Computed values

Compound & Space group & Case & Theory & Remark & Result & measured \\
\hline
monoclinic Ag4SrBa3Se6 & Cm & - & HISS+SOC & doubtful: it includes the strain energy of another functional's geometry & energy of mixing from Ba2Ag2Se3 and Sr2Ag2Se3 in the C2/m structure -8.479 meV/atom & - \\
Ag & Fm-3m & +2% uniaxial strain along [110], other dimensions held & HSE12s & - & calculated band gap 0.00 eV & unstrained Ag (Fm-3m): band gap = 0 eV (a metal, no gap) \\
Mg2PdAg & P4/mmm & - & r2SCAN & - & energy of formation -0.48 eV/atom & - \\
In2AlGaSe6 & P1 & at 4 GPa & PBEsol & doubtful & mean electronic relative permittivity 9.012; long-wavelength refractive index (mean over directions) 3.002 & - \\
monoclinic PdPtBa4 & C2/m & - & optB88-vdW+U+SOC & - & density of states within about 0.2 eV of the Fermi level 0.469 states/eV per atom & - \\
rhombohedral NaSbTe2 & R3m & - & PBEsol+D3(BJ) & - & calculated band gap 0.42 eV & NaSbTe2 (alloy, Fm-3m): band gap = 0.47 eV \\
orthorhombic InZr3B4 & Pmmm & - & PBEsol & without LO-TO splitting & top optical phonon 784 cm-1 & - \\
cubic Zn3CuTe4 & P-43m & +2% biaxial strain in the (110) plane & LDA & doubtful: the k-mesh, or the interpolation on it, may be too coarse & density of states within about 0.2 eV of the Fermi level 0.450 states/eV per atom & - \\
orthorhombic PbLi2S3 & Imm2 & on the lattice of Li2SnS3 & r2SCAN & - & mean distance to the nearest neighbour 2.397 Å; mean distance from the Pb site to its 4 nearest neighbours 2.502 Å & - \\
cubic Zn3BeS4 & P-43m & - & HSE06+BSE & - & refractive index at 589 nm with excitons 2.588 & - \\
Li2ScAlO4 & I-42m & - & mBJ & doubtful & hole mass (harmonic mean over directions) 3.323 m_e & - \\
monoclinic AlIn2Sb3 & Cm & - & PBEsol & - & lowest optical phonon at the zone centre (negative if imaginary) 38.65 cm⁻¹ & - \\
tetragonal Ag2GdSi2 & I4/mmm & - & PET-OMat-S (machine-learned potential) & - & highest zone-centre vibration of the computed cell 460.5 cm⁻¹ & - \\
CdZn2Te3 & P3m1 & at 1.5 GPa & PBEsol & - & calculated smallest direct gap 0.921 eV & - \\
hexagonal ordered Sn0.5Ge0.5 & P-6m2 & -3% uniaxial strain along [0001], other dimensions held & optPBE-vdW & - & density of states within about 0.2 eV of the Fermi level 0.061 states/eV per atom; energy relative to the unstrained cell 9.621 meV/atom; uniaxial stress, positive in tension -3.382 GPa & - \\
trigonal IrCdRbBr6 & P312 & - & PBEsol & - & volume 34.0 Å³/atom & - \\
LiHg2BSe4 & I-4 & -3% biaxial strain in the (001) plane & PBEsol & doubtful & static permittivity 15.9 & - \\
trigonal InAgAu2Cu & P3m1 & - & TM & - & calculated band gap 0.00 eV & - \\
tetragonal AuPdSr2N & P4/mmm & - & PBEsol & - & density 7.567 g/cm³; mean distance to the nearest neighbour 2.495 Å; lattice constant a 5.203 Å; lattice constant c 3.993 Å; mean distance from the Au site to its 2 nearest neighbours 1.997 Å & - \\
trigonal MnTiBa2Se6 & P-3m1 & +0.75% biaxial strain in the (0001) plane & r2SCAN & not the ground state & density of states within about 0.2 eV of the Fermi level 0.205 states/eV per atom; spin polarisation near the Fermi level 41.32 %; largest spin moment on one atom 3.287 μB; energy relative to the unstrained cell 0.796 meV/atom; mean in-plane stress, positive in tension 0.683 GPa & - \\
InAlP2 & C2/m & - & r2SCAN & - & volume 18.4 Å³/atom & - \\
2H delafossite AlAgO2 & - & +3.38% shear strain between [11-20] and [0001] & PBE0 & - & calculated band gap 3.62 eV & unstrained AlAgO2 (β, cristobalite type): band gap = 2.83 eV \\
monoclinic Zn2Cd2SeS3 & C2 & - & DSH & - & calculated band gap 2.87 eV & - \\
tetragonal SnBe2GeP4 & I-4 & -1.5% biaxial strain in the (001) plane, other dimensions held & r2SCAN & - & energy relative to the unstrained cell 5.393 meV/atom; mean in-plane stress, positive in tension -3.189 GPa & - \\